Computed values

HSE06 predicts that the vanadium oxide VO in P63/mmc has a volume per atom of 10 Å3/atom. In the lab, VO (Fm-3m) shows a volume of 8.74 Å³/atom (diffraction).
r2SCAN+rVV10 gives InZr3F13 in R-3m a volume per atom of 15 Å3/atom.
r2SCAN predicts that the sodium calcium antimonide NaCaSb in Pnma has a volume per atom of 32 Å3/atom.
r2SCAN gives a (150) slab of thorium nickel carbide Th2NiC in Cmcm (non-spin-polarized) a work function φ of 3.3 eV.
r2SCAN gives a (101) slab of HfTi2Mn8Zn intermetallic in Cm a surface energy γ of 2.0 J/m^2.
r2SCAN+rVV10 gives the silver zinc indium selenide AgZn2InSe4 in P-3m1 an E_f of -0.6 eV/atom.
r2SCAN predicts that the barium palladium aluminum oxide BaPdAl2O5 in Cmcm has a calculated density of 4.84 g/cc, a decomposition energy (negative if stable) of 78 meV per atom and a cohesive energy of 5.70 eV/atom.
r2SCAN+rVV10 gives Si3As2Se3 in Cmc21 an E_f of -0.3 eV/atom.
r2SCAN+rVV10 gives the lead titanium oxide PbTiO4 in Pca21 an E_f of -2.2 eV/atom.
r2SCAN+rVV10 predicts that ScTiSbO6 in P-31c has a calculated density of 5.06 g/cc, a decomposition energy (negative if stable) of 57 meV per atom and a cohesive energy of 6.04 eV/atom.
HSE06 gives the molybdenum oxide Mo2O5 in P-1 a theoretical bandgap of 1.5 eV.
r2SCANh gives ordered Ga0.75Al1.25O3 in P-1 a volume per atom of 9 Å3/atom.
r2SCAN predicts that the manganese cobalt boride MnCoB2 in Pmma has a calculated density of 6.98 g/cc, a decomposition energy (negative if stable) of 69 meV per atom, a cohesive energy of 5.39 eV/atom and a DOS(E_F) of 0.27 per eV per atom.
r2SCAN gives the tungsten germanide W7Ge3 in P4/mmm a volume per atom of 15 Å3/atom.
r2SCAN predicts that the sodium ruthenium oxide Na4RuO4 in I4/m (remark: the magnetic order is undecided) has a net magnetization of 0.2 μB/atom.
r2SCAN+rVV10 predicts that Ru3S5F2 in Pca21 has a calculated density of 5.70 g/cc, a decomposition energy (negative if stable) of 42 meV per atom, a cohesive energy of 4.72 eV/atom and a DOS(E_F) of 0.18 per eV per atom.